Computed values

trigonal Sn₄SSe₆Te [P3m1], +4.5% uniaxial strain along [11-20] | r²SCAN+D3(BJ) | atomic volume 27.0 Å³/atom
tetragonal Sc₂Sb₄O₈BrCl [I4/mmm] | AM05 | atomic volume 14.9 Å³/atom
monoclinic C₃₈H₂₂ [P2₁/c], at 2 GPa | rVV10 | atomic volume 9.2 Å³/atom [observed: C38H22 (P21/c) at ambient pressure: volume = 10.64 Å³/atom (173 K, diffraction)]
monoclinic TiSn₃S₆Se₂ [C2], +0.8% biaxial strain in the (100) plane | PET-OMat-S (machine-learned potential) | atomic volume 24.5 Å³/atom
cubic Ca₂ScBiO₆ [Fm3̄m] | r2SCAN meta-GGA | atomic volume 13.7 Å³/atom
monoclinic AgCuZn₄ [C2/m] | r2SCAN meta-GGA | atomic volume 14.0 Å³/atom
orthorhombic MnSn₂TaO₈ [Cmmm] | MACE-MPA-0 (machine-learned potential) | atomic volume 12.0 Å³/atom
C16H11N3 [P-1], at 4 GPa | rVV10 (remark: doubtful: the cell isn't fully relaxed) | atomic volume 8.1 Å³/atom [observed: C16H11N3 (P-1) at ambient pressure: volume = 9.89 Å³/atom (293 K, diffraction)]